crystal & space group & case & theory & remark & result & experiment \\
\hline
Au2Ga5 & I4/mmm & at 8 GPa & TPSS & - & density of states N(E) averaged over approximately E_F ± 0.2 eV 0.328 states/eV per atom & - \\
CoMoSi₄ & Cmme, orthorhombic & - & DFT (PBE) & - & V/N 12.9 Å^3/atom & - \\
KNaNiF4 & Fmm2 & -2% biaxial strain in the (110) plane & DFT (r2SCAN) & - & maximum atom-resolved spin moment 1.700 μ_B; energy difference ΔE with respect to the unstrained lattice 4.010 meV atom⁻¹; mean in-plane stress σ_∥ (positive = tensile) -2.142 GPa & - \\
LaRu₃Si₂ & P6/mmm, hexagonal & initially P6/mmm & DFT (PBEsol) & - & density of states N(E) averaged over approximately E_F ± 0.4 eV 0.841 states/eV per atom & - \\
PbMgSeTe & R3m, rhombohedral & - & DFT (PBEsol) & - & harmonic mean of the directional hole effective masses 0.274 m0 & - \\
GdOF & R3̄m, rhombohedral & - & DFT (PBEsol) & - & V/N 13.6 Å^3/atom & - \\
PdCrO₂ & R3̄m, rhombohedral & +1.2% [0001]/[11̄00] shear strain & DFT (PBE) & not the ground state & ⟨d_NN⟩ 1.994 Å; minimum distance from Cr to its nearest neighbors 1.983 Å; longest Cr bond length in the first coordination shell 1.985 Å & - \\
ZrPtS₄ & P2/m, monoclinic & - & PBE+D3(BJ) & - & B_0 42 GPa & - \\
rhombohedral perovskite KNbO₃ & - & (0001)-plane biaxial strain: +0.8% & PET-OMAD-S (machine-learned potential) & - & wavenumber of the lowest-lying optical phonon at the Brillouin zone centre (negative if imaginary) 167.4 cm⁻¹ & - \\
α-LiAlO₂ & - & (0001)-plane biaxial strain: -1% & rigid-ion Morse (force field) & - & V/N 7.8 Å^3/atom & unstrained LiAlO2 (P41212): volume = 10.43 Å³/atom (345 K, diffraction) \\
Pb2BiTaO6 & Pmm2 & - & MACE-MPA-0 (machine-learned potential) & doubtful: it includes the strain energy of another functional's geometry & enthalpy of formation -1.85 eV atom⁻¹ & - \\
CuAlTe₂ & R3m, rhombohedral & - & DFT (PBE) & - & density of states N(E) averaged over approximately E_F ± 0.2 eV 0.101 states/eV per atom & - \\